In2GaAsSb2 (P3m1, #156) by PET-OMat-S (machine-learned potential) -> cell volume per atom 32 Å^3/atom
Cd4SSeTe2 (P-42m, #111) by r2SCAN meta-GGA -> cell volume per atom 31 Å^3/atom
Al2Ga2P3As (Pm), -0.8% uniaxial strain along [100] by GFN1-xTB (tight binding) -> cell volume per atom 22 Å^3/atom
NiPtFe2 (Pmmm, #47) by DFT-LDA -> cell volume per atom 12 Å^3/atom
In2Zn3S6 (P3m1, #156), under uniaxial strain of +2.25% in the [1-100] direction by PET-OMat-S+D3(BJ) (machine-learned potential) -> cell volume per atom 22 Å^3/atom [lab value: unstrained In2Zn3S6 (P3m1): volume = 22.29 Å³/atom (diffraction)]
CdTlAg4La2 (P4/mmm, #123) by r2SCAN meta-GGA -> cell volume per atom 24 Å^3/atom
NaAgB2Se4 (I422), at 2 GPa by GGA-PBEsol -> cell volume per atom 17 Å^3/atom
Al7NiPt2Ru4 (P4mm, #99), under uniaxial strain of +1.2% in the [110] direction by r2SCAN meta-GGA -> cell volume per atom 13 Å^3/atom
SnMgAs2 (R3m, #160) by GGA-PBE -> cell volume per atom 29 Å^3/atom
In3GaO6 (R3) by SevenNet-l3i5 (machine-learned potential) -> cell volume per atom 12 Å^3/atom
WNbCN (P4/mmm) by PET-MAD-S 1.6 (machine-learned potential) -> cell volume per atom 11 Å^3/atom
SnSi2O6 (C222, #21), +0.8% (001) biaxial strain by rigid-ion Morse (force field) -> cell volume per atom 17 Å^3/atom
Ga2InP3 (P3m1, #156) by PET-OMAD-S (machine-learned potential) -> cell volume per atom 22 Å^3/atom
ZrNbSi2O8 (I-4m2, #119), +3% (110) biaxial strain by GGA-PBEsol -> cell volume per atom 11 Å^3/atom
CSi9 (Imm2, #44) by GFN1-xTB (tight binding) -> cell volume per atom 19 Å^3/atom
TiWO5 (Pmn21), -0.5% biaxial strain in the (001) plane by MACE-MPA-0 (machine-learned potential) -> cell volume per atom 14 Å^3/atom